DFT results

r2SCAN run on K5Cl3Br2 (C2/m) finished: calculated energy gap = 5.27 eV
PET-OMat-S+D3(BJ) (machine-learned potential) run on PbZnTe2 (P63mc) finished: polycrystalline shear modulus in the Voigt-Reuss-Hill approximation = 10.16 GPa, VRH-averaged elastic modulus E = 26.77 GPa, elastic tensor component C11 = 52.89 GPa, elastic tensor component C12 = 21.65 GPa, elastic tensor component C13 = 12.26 GPa, elastic tensor component C33 = 31.58 GPa
PBE run on WReO6 (P4/mmm), neutral oxygen-site vacancy (next to 2 Re), 32-atom cell, from the pure elements (remark: doubtful) finished: E_f = 3.85 eV
PBE+D3(BJ) run on ordered Mg0.5Cd0.5S(11-20) (P3m1), 4.1 Å film finished: ionisation energy = 6.44 eV
BLYP run on ordered Cs0.6K0.4Cl(110) (P4/mmm), 8.6 Å film finished: calculated lowest direct bandgap = 4.509 eV
r2SCAN+D3(BJ)-ATM run on TaW2MoS8 (Pmm2), P substituting for S (next to 2 Ta and 1 W), 1 in 16 finished: density of states within about 0.4 eV of the Fermi energy = 0.230 states/eV per atom
PBEsol run on TlSbSn2O6(010) (Amm2), 8.6 Å film finished: EA = 3.71 eV
PBE run on Ta2O5 (Cm) (remark: doubtful: it includes the strain energy of another functional's geometry) finished: ΔEf = -2.88 eV per atom; vs experiment: Ta2O5 (phase not stated): formation enthalpy -2048 kJ/mol (298 K)
optB88-vdW run on Ta2NbGe6(001) (C222), 20.3 Å film (remark: doubtful: it includes the strain energy of another functional's geometry) finished: E_surf = 1.74 J m⁻²
revPBE run on monoclinic ZrO2 (P21/c), (001) surface, 10.4 Å film (remark: doubtful: it includes the strain energy of another functional's geometry) finished: E_surf = 1.00 J m⁻²; vs experiment: ZrO2 (monoclinic, P21/c): mean surface energy 1.9 J/m² (surface enthalpy, derived from experimental data)
PBEsol run on YInSi2O7 (C2) finished: ΔEf = -2.84 eV per atom
PBE run on SiC (P63/mmc) finished: volume = 8.5 Å3/atom; vs experiment: SiC (R3m): volume 10.33 Å³/atom (diffraction)
PET-OMat-S (machine-learned potential) run on VCr3Te6 (R-3) finished: K0 = 45 GPa
PBE run on CdHgSTe (P3m1), (11-20) surface, 8.7 Å film finished: ionisation energy = 5.47 eV
PET-OMAD-S (machine-learned potential) run on TaSiC2 (P3m1), neutral silicon-site vacancy (site 2 of 4), 48-atom cell, from the pure elements finished: E_f = 6.43 eV
PBEsol run on ordered Hf0.5Ti0.5O2 (I-4m2), niobium substitutional on titanium, under -1.6% of biaxial strain in the (001) plane, 1 in 5 finished: lattice parameter a = 3.823 Å, lattice parameter c = 10.34 Å, mean distance between the dopant and its 6 nearest neighbours = 1.986 Å, ΔV/V (per-atom volumes) = 1.034 %
PBE run on SrMgScCd (P4mm), (110) surface, 7.8 Å film finished: calculated energy gap = 0.00 eV
HSE06@PBE run on delafossite AgAlO2(11-20) (R-3m), 8.7 Å film finished: calculated lowest direct bandgap = 2.667 eV
PBE+D3(BJ) run on ordered W0.75Mo0.25S1.5Se0.5 (Cm) finished: directional harmonic mean hole mass ⟨1/mh*⟩⁻¹ = 0.704 mₑ
rVV10 run on LiSbO2 (P4mm), isolated sheet, 3 layers (remark: doubtful) finished: ionisation energy = 4.55 eV
MACE-MPA-0+D3(BJ) (machine-learned potential) run on beta-InSe (P63/mmc), sheet, 2 layers finished: cleavage energy = 0.29 J m⁻²
PBEsol run on YNi2B2C (I4/mmm), (100) surface, 3.5 Å film finished: mean nearest-neighbour distance = 1.799 Å, separation of the film's two opposite outermost atomic planes = 1.946 Å, minimum distance between any two atoms = 1.472 Å
r2SCAN run on GeSb2Te4 (R-3m), neutral antimony-site vacancy, 28-atom cell, from the pure elements finished: E_f = 0.38 eV
rev-vdW-DF2 run on matlockite-type PbFBr(100), 8.3 Å film finished: EA = 3.24 eV